First-principles data

According to DFT (r2SCAN), MnCo4Ni3 [P-4m2] (+1.6% biaxial strain in the (100) plane) has an average DOS within approximately ±0.2 eV of the Fermi level of 0.757 states/eV per atom, a spin polarisation of the electronic states near the Fermi level of -58.14 % and a largest on-site spin moment of 3.325 μ_B. According to DFT (LDA), 1T-NiTe2 has an average DOS within approximately ±0.2 eV of the Fermi level of 0.564 states/eV per atom and an average vF of 5.761 10⁵ m/s. According to DFT (r2SCAN), VWN2 [Imm2] (-3% uniaxial strain along [100], other dimensions held) has an average DOS within approximately ±0.2 eV of the Fermi level of 0.478 states/eV per atom, an average vF of 4.310 10⁵ m/s, an E(ε) − E(0) of 20.54 meV/atom and a uniaxial stress σ (positive in tension) of -23.78 GPa. According to r2SCAN+rVV10, PbSi2CGe2 [P3m1, trigonal] ((0001)-plane biaxial strain: -1.6%) has an average DOS within approximately ±0.2 eV of the Fermi level of 0.235 states/eV per atom and an average of the two in-plane principal stresses (tension taken as positive) of -3.395 GPa. At the DFT-PBE level, ZrCu2Au [Fm-3m, cubic] shows an average DOS within approximately ±0.2 eV of the Fermi level of 0.599 states/eV per atom, an average vF of 4.537 10⁵ m/s, a Hill-averaged shear modulus GH of 40.92 GPa, a Young's modulus (Voigt–Reuss–Hill average) of 112.0 GPa, an elastic constant C11 of 159.7 GPa and an elastic constant C12 of 132.4 GPa. According to DFT-PBEsol, Eu2AgCuSb2 [P-6m2, hexagonal] (remark: doubtful) has an average DOS within approximately ±0.2 eV of the Fermi level of 0.797 states/eV per atom and a spin polarisation of the electronic states near the Fermi level of 89.95 %. At the DFT-PBE level, W [Im-3m] shows an average DOS within approximately ±0.2 eV of the Fermi level of 0.451 states/eV per atom, an average vF of 7.949 10⁵ m/s, a Hill-averaged shear modulus GH of 148.7 GPa, a Young's modulus (Voigt–Reuss–Hill average) of 383.7 GPa, an elastic constant C11 of 511.8 GPa and an elastic constant C12 of 201.2 GPa. Experiment gives W (Im-3m) a shear modulus of 160.6 GPa (293 K), a Young's modulus of 415 GPa (bcc), a C11 of 501 GPa (bcc, single crystal, 298 K) and a C12 of 198 GPa (bcc, single crystal, 298 K). At the DFT (r2SCAN) level, Ag5CuSn2 [Pmm2, orthorhombic] ((010)-plane biaxial strain: -3%, cell clamped out of plane) shows an average DOS within approximately ±0.2 eV of the Fermi level of 0.251 states/eV per atom. According to DFT (r2SCAN), Ru2CuAl6 [C2/m, monoclinic] (under +1.5% shear between [010] and [100]) has an average DOS within approximately ±0.2 eV of the Fermi level of 0.190 states/eV per atom, an E(ε) − E(0) of 1.339 meV/atom and a shear stress of 2.089 GPa. At the optB88-vdW level, dhcp Pd [P63/mmc] shows an average DOS within approximately ±0.2 eV of the Fermi level of 2.259 states/eV per atom and an average vF of 2.248 10⁵ m/s. According to DFT (LDA), L12 TiPt3 [Pm-3m] (+2.4% biaxial strain in the (001) plane) has an average DOS within approximately ±0.2 eV of the Fermi level of 0.450 states/eV per atom and an average vF of 2.533 10⁵ m/s. At the rev-vdW-DF2 level, NaAg4Sb2 [R-3m, rhombohedral] (uniaxially strained by +3% along [1-100], zero transverse strain) shows an average DOS within approximately ±0.2 eV of the Fermi level of 0.321 states/eV per atom, an E(ε) − E(0) of 5.574 meV/atom and a uniaxial stress σ (positive in tension) of 2.452 GPa. At the DFT (LDA) level, CaPb3 [Pm-3m, cubic] (at the lattice parameters of LaPb3) (remark: doubtful) shows an average DOS within approximately ±0.2 eV of the Fermi level of 0.344 states/eV per atom and an average vF of 5.617 10⁵ m/s. At the DFT-PBEsol level, ε-Fe3N ((11-20)-plane biaxial strain: -1%) shows an average DOS within approximately ±0.2 eV of the Fermi level of 0.871 states/eV per atom, a spin polarisation of the electronic states near the Fermi level of -33.82 %, a largest on-site spin moment of 1.953 μ_B and an average of the two in-plane principal stresses (tension taken as positive) of -3.832 GPa. As measured, unstrained Fe3N (P6322) has an ordered moment of 2 μB (powder, for Fe, SQUID magnetometry). According to DFT (LDA), CoNiSi4 [P4/mmm, tetragonal] ((001)-plane biaxial strain: +1.5%) has an average DOS within approximately ±0.2 eV of the Fermi level of 0.198 states/eV per atom, an E(ε) − E(0) of 3.980 meV/atom and an average of the two in-plane principal stresses (tension taken as positive) of 3.518 GPa. According to DFT (LDA), MoTaS4 [P-6m2, hexagonal] (1 GPa) has an average DOS within approximately ±0.2 eV of the Fermi level of 0.384 states/eV per atom.